compound & space group & case & theory & result & measured \\
\hline
α-Sn & - & biaxially strained by +4.5% in the (001) plane & r²SCAN & mass per unit volume 5.327 g/cc; average nearest-neighbor distance ⟨d_NN⟩ 2.891 Å; minimum first-shell distance around Sn 2.891 Å; first-shell Sn bond distance (max.) 2.891 Å; ε_⊥ (normal to the (001) plane) -4.334 % & unstrained Sn (α, Fd-3m): density = 5.85 g/cm³ \\
NaNbO2 & P6_3/mmc, no. 194 & - & PBEsol & mass per unit volume 5.674 g/cc; average nearest-neighbor distance ⟨d_NN⟩ 2.184 Å; a 2.946 Å; cell parameter along the c axis 11.51 Å; average of the 6 shortest interatomic distances from the Na site 2.325 Å & a = 2.955, c = 11.647 Å (diffraction) \\